Calculated properties

AgZnAlTe3 in Cm by r2SCAN+rVV10 -> calculated E<sub>g</sub>^dir 1.196 eV
Cs<sub>2</sub>HgGeSe<sub>4</sub> in I-42m, -2.4% uniaxial strain along [110] by r2SCAN50+SOC -> calculated E<sub>g</sub>^dir 4.707 eV
RbScGeCl6 in P312 by HSE06 hybrid DFT -> calculated E<sub>g</sub>^dir 4.457 eV
AuAgCl<sub>6</sub> in R-3, -0.5% biaxial strain in the (0001) plane by r2SCAN+D3(BJ)-ATM -> calculated E<sub>g</sub>^dir 0.522 eV
K<sub>2</sub>Li<sub>2</sub>PtO<sub>4</sub> in C2/m, +1% uniaxial strain along [001] by HSE06 hybrid DFT -> calculated E<sub>g</sub>^dir 3.325 eV, E(ε) − E(0) 0.344 meV/atom, longitudinal stress in uniaxial tension (+) or compression (−) 0.897 GPa
ordered ZnTe<sub>0.5</sub>Se<sub>0.5</sub> in Cm by HSE06 hybrid DFT -> calculated E<sub>g</sub>^dir 2.029 eV; vs measured: ZnTe0.5Se0.5 (alloy, F-43m): band gap = 2.12 eV
Zn<sub>3</sub>HgW<sub>2</sub>O<sub>8</sub> in P1, -1.2% uniaxial strain along [001] by mBEEF -> calculated E<sub>g</sub>^dir 1.500 eV
TiSiO4 in Cmmm by revPBE0 -> calculated E<sub>g</sub>^dir 3.448 eV
InGa3Al2N6 in P-4m2 by B3LYP -> calculated E<sub>g</sub>^dir 3.124 eV
MgPb<sub>2</sub>S<sub>2</sub>Se in I4/mmm by PBEsol+D3 -> calculated E<sub>g</sub>^dir 1.090 eV
InGa<sub>3</sub>AlAs<sub>2</sub>Sb<sub>3</sub> in Cm, at 4.5 GPa by CAM-B3LYP -> calculated E<sub>g</sub>^dir 3.941 eV
Cl in P2<sub>1</sub>/c, at 1.5 GPa by HSE12s -> calculated E<sub>g</sub>^dir 3.817 eV
BaIn2TeSe3 in C2 by HISS+SOC -> calculated E<sub>g</sub>^dir 2.870 eV
RhPS in P213, on the lattice of RhPSe by DSH -> calculated E<sub>g</sub>^dir 2.128 eV
LaAlF<sub>6</sub> in Fm-3m by BEEF-vdW -> calculated E<sub>g</sub>^dir 5.840 eV
InS in Pnnm, -4.5% biaxial strain in the (010) plane by HSE06 hybrid DFT (remark: doubtful: the result may owe much to the strain of another method's geometry) -> calculated E<sub>g</sub>^dir 2.262 eV; vs measured: unstrained InS (orthorhombic, Pnnm): smallest direct gap = 2.58 eV (single crystal, 10 K, optical absorption)